compound, symmetry, system, functional, remark, result, measured
Ag5CuSn2, Pm, +2% uniaxial strain parallel to [010], DFT (r2SCAN), -, "density of states within about 0.4 eV of the Fermi level 0.263 states/eV per atom; uniaxial stress, positive in tension 1.346 GPa", -
VCoSi, Pnma, +3.38% shear deformation between [001] and [010], DFT (LDA), -, density of states within about 0.4 eV of the Fermi level 0.760 states/eV per atom, -
MnFe2Pd3Ni6, Pm, "+1.5% strain along [001], no Poisson relaxation", DFT-PBEsol, -, "density of states within about 0.4 eV of the Fermi level 0.786 states/eV per atom; spin polarisation near the Fermi level -41.95 %; largest spin moment on one atom 3.469 μB; energy relative to the unstrained cell 2.656 meV/atom; uniaxial stress, positive in tension 4.633 GPa", -
InAuO, Pma2, -, optB88-vdW, -, density of states within about 0.4 eV of the Fermi level 0.159 states/eV per atom, -
Hf3NbO8, Pm-3m, at a pressure of 3 GPa, SCAN, "doubtful: the average over energy may be far from the value at the Fermi level itself, and can even change the other way", density of states within about 0.4 eV of the Fermi level 0.329 states/eV per atom, -
Zr2CN, Pnnm, -, DFT-PBEsol, -, density of states within about 0.4 eV of the Fermi level 0.342 states/eV per atom; energy relative to the Pm order 7.062 meV/atom, -
ZrTi3Mo4Si8, C2, -, DFT-PBEsol, -, density of states within about 0.4 eV of the Fermi level 0.607 states/eV per atom, -
TiIr3O8, P2/m, +1% uniaxial strain along [001], vdW-DF2, -, "density of states within about 0.4 eV of the Fermi level 0.456 states/eV per atom; energy relative to the unstrained cell 0.391 meV/atom; uniaxial stress, positive in tension 0.996 GPa", -
Ta6HfC7, Immm, -, DFT-PBEsol, -, density of states within about 0.4 eV of the Fermi level 0.299 states/eV per atom, -
Mo9PtTiCu, P4mm, in the Mo9PtNiCu lattice, DFT-PBEsol, -, density of states within about 0.4 eV of the Fermi level 0.882 states/eV per atom, -
Ni, -, -, DFT (LDA), "doubtful: the average over energy may be far from the value at the Fermi level itself, and can even change the other way", density of states within about 0.4 eV of the Fermi level 2.182 states/eV per atom, -
K4CrPtF12, R-3m, -, DFT-PBE, doubtful, density of states within about 0.4 eV of the Fermi level 0.217 states/eV per atom, -
TaNb7C4N4, C2, -, DFT (LDA), -, density of states within about 0.4 eV of the Fermi level 0.532 states/eV per atom, -
B2NAs, Pm, -, GFN1-xTB (tight binding), -, density of states within about 0.4 eV of the Fermi level 0.179 states/eV per atom, -
Nb2WTiO8, Pm, +0.8% biaxial strain in the (001) plane, DFT (LDA), -, density of states within about 0.4 eV of the Fermi level 0.478 states/eV per atom, -
WMo2VTe8, Pm, -1.2% equibiaxial strain in (001), r2SCAN+rVV10, -, "density of states within about 0.4 eV of the Fermi level 0.357 states/eV per atom; energy relative to the unstrained cell 3.322 meV/atom; mean in-plane stress, positive in tension -1.690 GPa", -
C5Si7, P3m1, -, DFT-PBEsol, -, density of states within about 0.4 eV of the Fermi level 0.181 states/eV per atom, -
MoReSn2S8, P3m1, -, DFT-PBEsol, -, density of states within about 0.4 eV of the Fermi level 0.233 states/eV per atom, -
VMoSSeTe2, P3m1, at 0.5 GPa, DFT (LDA), -, density of states within about 0.4 eV of the Fermi level 0.383 states/eV per atom; spin polarisation near the Fermi level -19.47 %; largest spin moment on one atom 0.700 μB, -
SnCdO2, P4mm, -, DFT (r2SCAN), -, density of states within about 0.4 eV of the Fermi level 0.291 states/eV per atom, -
Re2WTaTe8, Pm, -, optB88-vdW, -, density of states within about 0.4 eV of the Fermi level 0.464 states/eV per atom, -
TaMoS3Se, P-3m1, -, optB88-vdW, -, density of states within about 0.4 eV of the Fermi level 0.334 states/eV per atom, -
W3VS2Se6, Pm, -, PBE+D3(BJ), doubtful, density of states within about 0.4 eV of the Fermi level 0.272 states/eV per atom, -
HfMn6Sn6, P6/mmm, +0.75% equibiaxial strain in (0001), WC, -, density of states within about 0.4 eV of the Fermi level 0.577 states/eV per atom; spin polarisation near the Fermi level -2.76 %; largest spin moment on one atom 2.374 μB, "unstrained HfMn6Sn6 (P6/mmm): ordered moment 2.18 μB (powder, for Mn, 2 K, neutron diffraction)"
HfZr2N3, P-6m2, +1% equibiaxial strain in (0001), DFT-PBE, -, density of states within about 0.4 eV of the Fermi level 0.244 states/eV per atom, -
SnGeGaSb3Te8, Pm, -, DFT (r2SCAN), -, density of states within about 0.4 eV of the Fermi level 0.309 states/eV per atom, -
NbSSe, P-6m2, -, vdW-DF2, doubtful, density of states within about 0.4 eV of the Fermi level 0.717 states/eV per atom, -
Hf3O8, Cmmm, -, PW91, doubtful, density of states within about 0.4 eV of the Fermi level 1.143 states/eV per atom, -
E-phase TiNiSi, -, -, DFT-PBE, -, density of states within about 0.4 eV of the Fermi level 0.561 states/eV per atom, -
LaIn6, P4/nbm, +3% uniaxial strain parallel to [100], DFT-PBEsol, -, "density of states within about 0.4 eV of the Fermi level 0.295 states/eV per atom; uniaxial stress, positive in tension 2.061 GPa", -
Sr3Ru2O7, I4/mmm, -, optB88-vdW, -, density of states within about 0.4 eV of the Fermi level 0.442 states/eV per atom; spin polarisation near the Fermi level -23.45 %; largest spin moment on one atom 1.228 μB, -
LaRu4P12, Im-3, "+1% uniaxial strain along [001], other dimensions held", r2SCAN+D3(BJ)-ATM, -, "density of states within about 0.4 eV of the Fermi level 0.207 states/eV per atom; energy relative to the unstrained cell 1.599 meV/atom; uniaxial stress, positive in tension 3.204 GPa", -